LDA gives AlB7N8 [Imm2] a volume of 9 Å³/atom.

Stillinger-Weber (force field) predicts that ordered Hg0.5Zn0.5Se [P3m1] (P3m1 order with 25% unlike pairs) has a volume of 25 Å³/atom.

GFN1-xTB (tight binding) predicts that ZrSi5N8 [I-4] has a volume of 11 Å³/atom.

r2SCAN predicts that BeReN2 [P63/mmc] has a volume of 8 Å³/atom.

r2SCAN gives Hf2WSiO8 [R3m] a volume of 25 Å³/atom.

PBE predicts that the iridium ruthenium silicide IrRu3Si4 [Pm] has a volume of 14 Å³/atom.

rigid-ion Morse (force field) gives t-ZrO2 (-0.75% uniaxial strain along [110]) (remark: doubtful) a volume of 11 Å³/atom. When unstrained ZrO2 (P42/nmc) is measured, the volume is 11.13 Å³/atom (diffraction).

rigid-ion Morse (force field) gives rutile GeO2 [P42/mnm] (+1% biaxial strain in the (001) plane) a volume of 10 Å³/atom. Experiment gives unstrained GeO2 (P42/mnm) a volume of 9.26 Å³/atom (diffraction).

MACE-MPA-0 (machine-learned potential) gives the hafnium niobium carbide Hf3Nb3C4 [P3m1] (at 7.5 GPa) a volume of 14 Å³/atom.

SevenNet-l3i5 (machine-learned potential) predicts that the strontium hafnium ruthenium oxide Sr2HfRuO6 [P4/mmm] has a volume of 13 Å³/atom.

MACE-MPA-0 (machine-learned potential) gives ordered Mg0.8Cd0.2O [R-3m] a volume of 10 Å³/atom.

PBEsol predicts that YLuO3 [P-3m1] (-0.5% biaxial strain in the (0001) plane) has a volume of 13 Å³/atom.

SCAN gives Sn2SiGeS4Se4 [C2] a volume of 28 Å³/atom.

PBEsol predicts that SbS2 [C2/c] has a volume of 23 Å³/atom.

PBE predicts that rhombohedral Sb [R-3m] (+2% uniaxial strain along [11-20]) has a volume of 32 Å³/atom. In experiments on unstrained Sb (R-3m), the volume is 29.96 Å³/atom (4 K, diffraction).

PBE gives the copper zinc oxide CuZnO2 [P-4m2] (+1% biaxial strain in the (001) plane) a volume of 12 Å³/atom.

GFN1-xTB (tight binding) predicts that C3Si5 [Cm] has a volume of 14 Å³/atom.

PBE predicts that Ag3Sb [Pmmn] (+1% biaxial strain in the (010) plane) has a volume of 20 Å³/atom. Experiment gives unstrained Ag3Sb (Pmmn) a volume of 19.03 Å³/atom (diffraction).

rigid-ion Morse (force field) predicts that ilmenite-type ZnSiO3 [R-3] has a volume of 9 Å³/atom. As measured, ZnSiO3 (C2/c) has a volume of 11.05 Å³/atom (diffraction).

MACE-MPA-0 (machine-learned potential) gives the Y-Sc-Ni-Ga compound YScNi2Ga10 [Pmmm] a volume of 17 Å³/atom.

PBEsol predicts that the scandium aluminum oxide ScAlO3 [I4/mcm] (at 3 GPa) has a volume of 9 Å³/atom. In experiments on ScAlO3 (Pnma) at ambient pressure, the volume is 9.30 Å³/atom (293 K, diffraction).

PET-MAD-S 1.6 (machine-learned potential) gives galena (PbS) [Fm-3m] a volume of 27 Å³/atom. When it is measured, the volume is 26.06 Å³/atom (250 K, diffraction).

r2SCAN gives cubic LaAlO3 [Pm-3m] (+0.8% uniaxial strain along [111]) a volume of 11 Å³/atom. Experimentally, unstrained LaAlO3 (Pm-3m) has a volume of 11.08 Å³/atom (diffraction).

PBEsol predicts that vacancy-ordered double perovskite Cs2SnCl6 [Fm-3m] (+2.4% biaxial strain in the (001) plane) has a volume of 32 Å³/atom. Experiment gives unstrained Cs2SnCl6 (Fm-3m) a volume of 30.97 Å³/atom (diffraction).

PET-OMat-S (machine-learned potential) gives Li4TaCo3O8 [R-3m] a volume of 10 Å³/atom.

AM05 predicts that γ-Mg2GeO4 has a volume of 10 Å³/atom. Measurements on it find a volume of 10.01 Å³/atom (diffraction).

PBEsol predicts that Mn [Fm-3m] has a volume of 10 Å³/atom. As measured, Mn (I-43m) has a volume of 12.21 Å³/atom (298 K, diffraction).

r2SCAN predicts that the platinum nickel silicide PtNiSi [F-43m] (at 5 GPa) has a volume of 14 Å³/atom.

PBE predicts that double perovskite ScPb2SbO6 has a volume of 14 Å³/atom.

PBE predicts that the lead tin titanium oxide Pb2SnTiO6 [P4/mmm] has a volume of 13 Å³/atom.

PBEsol+D3(BJ) gives ordered ZnS0.5Se0.5 [R3m] a volume of 20 Å³/atom.

r2SCAN predicts that Hf5CuSn3 [P63/mcm] (at 4 GPa) has a volume of 20 Å³/atom.